Calculated properties

[r²SCAN+U] orthorhombic SrV10O15 (strontium vanadium oxide) [Cmce, #64] (remark: the magnetic order is undecided): net spin moment = 0.00 μ_B/atom
[r²SCAN] cubic Ba2RuTaO6 (barium ruthenium tantalum oxide) [Fm-3m, #225], neutral V(O) center, μ_O at the O-rich limit: E_form = 4.85 eV
[HSE] BaMnO3 [Pm-3m]: atomic volume = 11.7 Å³ per atom; vs experiment: BaMnO3 (P63/mmc): volume = 13.54 Å³/atom (diffraction)
[r²SCAN+rVV10] orthorhombic CdBe3Se4 (cadmium beryllium selenide) [Pmn21, #31]: ρ = 4.86 g/cm3, signed distance to the hull of all other phases (positive above) = 38 meV/atom, cohesive energy = 3.83 eV atom⁻¹
[r²SCAN] triclinic W6OsHfBa16O40 [P1, #1]: net spin moment = 0.00 μ_B/atom
[r²SCAN] triclinic Ca6Zr7TcB14O42 [P1, #1] (remark: the magnetic order is undecided): net spin moment = 0.01 μ_B/atom
[r²SCAN+U] triclinic CrTa16Mo7O48 (chromium tantalum molybdenum oxide) [P1, #1]: calculated energy band gap = 0.33 eV
[r²SCAN] cubic YMgCu4 intermetallic [F-43m, #216], (111) slab: surface energy γ = 1.46 J/m2
[r²SCANh] Zn3Be8GaTe12 [P1]: calculated energy band gap = 1.20 eV
[r²SCAN] Sc4GaTe3 [P2/c], neutral Te vacancy: total magnetic moment change ΔM upon vacancy formation = 0.00 μ_B
[r²SCAN+D4] trigonal Ti3P2SI [P3m1, #156]: bulk modulus K = 57 GPa
[r²SCAN] rhombohedral TiV2Tc2 intermetallic [R-3m, #166]: elastic shear modulus = 98 GPa, elastic modulus = 255 GPa